Simulation summary

Crystal & Space group & System & Functional & Remark & Result & experimental value \\
\hline
Al2 In1 N5 Sc2 & P$\bar{1}$ & at the lattice parameters of Sc$_{2}$InGa$_{2}$N$_{5}$ & DFT-r2SCAN & - & computed direct band gap 2.494 eV & - \\
Mo2 O4 Sr1 & Imma & - & DFT-PBEsol & - & formation energy from the elements -1.92 eV atom⁻¹ & - \\
NaAlS2 & R-3m & - & PET-OMat-S (machine-learned potential) & doubtful: the cell is unstable against strain in DFT & C11 98.63 GPa; C12 29.48 GPa; C13 11.41 GPa; C33 170.8 GPa; C44 -11.87 GPa & - \\
Fe8 Mn1 Ni3 & Pmmm & at p = 5 GPa & DFT-r2SCAN & - & maximum first-shell bond length around nickel 2.470 angstrom; ΔV/V$_{0}$ -2.641 % & - \\
Zr8Co3Cu & C222 & +0.5% biaxial strain in the (010) plane & DFT-r2SCAN & - & lattice constant a 5.428 angstrom; b-axis length 9.037 angstrom; lattice constant c 9.035 angstrom; mass per unit volume 7.270 g/cm³; average nearest-neighbor distance 2.701 angstrom; d$_{min}$(Zr–first shell) 2.670 angstrom & - \\
Bi2 Cu1 Lu1 & P4/nmm & - & SevenNet-0 (machine-learned potential) & - & V/N 24.0 Å3/atom & - \\
Al3 As3 Ga1 Sb1 & P3m1 & - & GFN1-xTB (tight binding) & without LO-TO splitting & maximum zone-center phonon frequency (no LO-TO splitting) 386 1/cm & - \\
Ba3 Cd2 Pd2 & Immm & - & PET-OMat-S (machine-learned potential) & without LO-TO splitting & maximum zone-center phonon frequency (no LO-TO splitting) 127 1/cm & - \\
Co1 Cu1 Ni1 & P3m1 & - & vdW-DF-cx & - & net spin moment 0.71 Bohr magnetons per atom & - \\
Sc4Sb2PSe & P4/mmm & on the lattice of Sc4As2PSe & DFT-r2SCAN & - & C33 301.8 GPa; C44 40.01 GPa; polycrystalline Poisson's ratio ν (Hill average) 0.282; longitudinal wave velocity of the polycrystalline aggregate 6.232 km s⁻¹; polycrystalline transverse sound velocity 3.435 km s⁻¹; Debye temperature from elastic constants 420.1 K & - \\
Fe1 Ge1 Mn4 & Cmmm & - & DFT-PBEsol & doubtful & net spin moment 0.57 Bohr magnetons per atom & - \\
AlB2-type TiB$_{2}$ & - & - & DFT-PBEsol & - & C33 472.8 GPa; C44 276.5 GPa; polycrystalline Poisson's ratio ν (Hill average) 0.120; longitudinal wave velocity of the polycrystalline aggregate 11.68 km s⁻¹; polycrystalline transverse sound velocity 7.672 km s⁻¹; Debye temperature from elastic constants 1231 K & C33 440 GPa (hexagonal, single crystal, 298 K), C44 262.6 GPa (single crystal, 300 K), Poisson's ratio 0.11 (ceramic, hot pressed), longitudinal speed of sound 11.3 km/s (ceramic, ultrasonic velocity), transverse speed of sound 7000 m/s (ceramic), Debye temperature 1024 K \\
Ge1 O1 & P4/nmm & - & rev-vdW-DF2 & - & computed E$_{g}$ 1.79 eV & - \\
As3 Cr1 S2 Se6 & C2/m & - & mBEEF & - & density of states within about 0.4 eV of the Fermi energy 0.331 states/eV per atom; DOS spin polarization near E$_{F}$ 0.80 %; highest spin magnetic moment among all atomic sites 2.776 Bohr magnetons & - \\
Al5 Cu1 Pt4 & P4/mmm & - & rev-vdW-DF2 & - & density of states within about 0.2 eV of the Fermi energy 0.291 states/eV per atom & - \\
Au1 Bi1 Pb1 & P3m1 & biaxial ε$_{∥}$ = +1%, (0001) plane & MS0 & - & density of states within about 0.2 eV of the Fermi energy 0.420 states/eV per atom; average band velocity magnitude at E$_{F}$ 9.495 10⁵ m/s; elastic strain energy 0.560 meV per atom; avg. in-plane stress (+ = tension) 0.477 GPa & - \\
In3 La2 Zn5 & P$\bar{4}$m2 & - & DFT-PBEsol & - & formation energy from the elements -0.35 eV atom⁻¹ & - \\
Cs1 Na2 Se4 V1 & I$\bar{4}$2m & - & DFT-HSE06 & - & effective mass of electrons 1.04 m0 & - \\
LiBa2CuO4 & P4/mmm & - & DFT-PBEsol & - & C33 172.0 GPa; C44 48.57 GPa; polycrystalline Poisson's ratio ν (Hill average) 0.307; longitudinal wave velocity of the polycrystalline aggregate 5.031 km s⁻¹; polycrystalline transverse sound velocity 2.653 km s⁻¹; Debye temperature from elastic constants 359.2 K & - \\
CS14 & R-3m & at 3 GPa & r2SCAN+D3(BJ) & doubtful & effective mass of electrons 1.25 m0 & - \\
O & P4$_{1}$2$_{1}$2 & - & MACE-MPA-0+D3(BJ) (machine-learned potential) & - & V/N 22.8 Å3/atom & - \\
Ag2 Cr1 Cu2 Te4 & C2/m & at the lattice parameters of Na$_{2}$Cu$_{2}$CrTe$_{4}$ & DFT-r2SCAN & - & net spin moment 0.31 Bohr magnetons per atom & - \\
Co3 Cu2 Nb4 Ni3 & Pm & biaxial ε$_{∥}$ = +1.6%, (001) plane & DFT-HSE06 & - & computed E$_{g}$ 0.00 eV & - \\
C$_{16}$H$_{14}$IN$_{3}$O$_{2}$ & P1 & - & r2SCAN+D3(BJ) & doubtful & hole effective mass (harmonic mean over directions) 6.546 m0 & - \\
4H-Ag & P63/mmc & - & BEEF-vdW & - & density of states within about 0.2 eV of the Fermi energy 0.283 states/eV per atom; average band velocity magnitude at E$_{F}$ 13.92 10⁵ m/s & - \\
wurtzite InN & P63mc & +1.5% biaxial strain in the (0001) plane & SCAN & - & V/N 15.8 Å3/atom & unstrained InN (P63mc): volume 15.39 Å³/atom (diffraction) \\
Ga1 S1 & R$\bar{3}$m & biaxial ε$_{∥}$ = -2%, (10$\bar{1}$0) plane & TASK & - & computed direct band gap 3.066 eV & Ga1 S1 (3-layer polytype, R-3m): band gap 2.55 eV (film, room-temperature photoluminescence) \\
Mn5B6 & Cmmm & no spin & DFT (LDA) & doubtful: it includes the strain energy of another functional's geometry & energy referenced to the solution from a ferromagnetic initial guess -44.64 meV per Mn atom & - \\
Cr1 O2 Zn1 & R$\bar{3}$m & - & DFT-PBEsol & - & formation energy from the elements -1.46 eV atom⁻¹ & - \\
Au4 Fe1 Mn1 Zn2 & P4/mmm & - & PBEsol+DMFT & - & largest local d moment surviving at long times in the paramagnet 3.717 Bohr magnetons; largest instantaneous d-shell magnetic moment 3.808 Bohr magnetons & - \\
C10H10Br4N2Pt & C2/m & +4.5% shear strain between [001] and [010] & r2SCAN+D3(BJ) & doubtful & hole effective mass (harmonic mean over directions) 3.342 m0 & - \\
rhombohedral MoS$_{2}$ & - & applied [1$\bar{1}$00]–[0001] shear of +4.5% & non-SCC DFTB+LJ (tight binding) & doubtful & effective mass of electrons 0.84 m0 & MoS2 (P63/mmc): electron mass 0.85 m_e (approximate, electron-doped surface layer, density of order 1e13 cm-2, ARPES) \\